First-principles data

- AlNbO₄ (Pbcn), +2.4% biaxial strain in (001), no Poisson relaxation: PBE0 calculated band gap 4.8 eV
- HfTi₃Si₂Ge₂ (Pm): DFT-PBEsol calculated band gap 0.0 eV
- Hf2ZrSnS8 (I-42m): r2SCAN+rVV10 calculated band gap 1.3 eV
- AlInN₂ (R3̄m), +2.25% strain along the [0001] axis, no transverse cell relaxation: GW (G0W0@PBEsol) calculated band gap 2.8 eV; vs experiment: Al0.5In0.5N (alloy, wurtzite, P63mc): optical gap 2.56 eV (film, sputtered on sapphire, degenerate n-type 10^20-10^21 cm-3, Burstein-Moss shifted)
- Zr₂N₂O (I4/mmm), pressurized to 1.5 GPa: HSE06@PBE calculated band gap 2.9 eV
- MoSe₂, two-dimensional (2D) nanosheet: HSE06@PBE calculated band gap 1.9 eV
- Ti₃VSi₄ (Pm): DFT-PBEsol calculated band gap 0.0 eV
- Sc₂O₃ (R3̄c), pressurized to 15 GPa: DFT-PBEsol calculated band gap 4.3 eV; vs experiment: Sc2O3 (cubic, Ia-3) at ambient pressure: band gap 6.0 eV
- V₄CN₃ (Pm3̄m), under uniaxial strain of -3.6% in the [001] direction: DFT-PBEsol calculated band gap 0.0 eV
- PdSe₂ (Pa3̄), (001) in-plane biaxial strain of +3%: vdW-DF-cx calculated band gap 0.0 eV; vs experiment: unstrained PdSe2 (layered pentagonal, Pbca): band gap 0.5 eV (optical transmission and reflection)
- Sr3La3Ga2O10 (Fmm2): DFT-PBEsol calculated band gap 0.0 eV
- Cs2LiInI6 (P4/mmm): WC calculated band gap 0.0 eV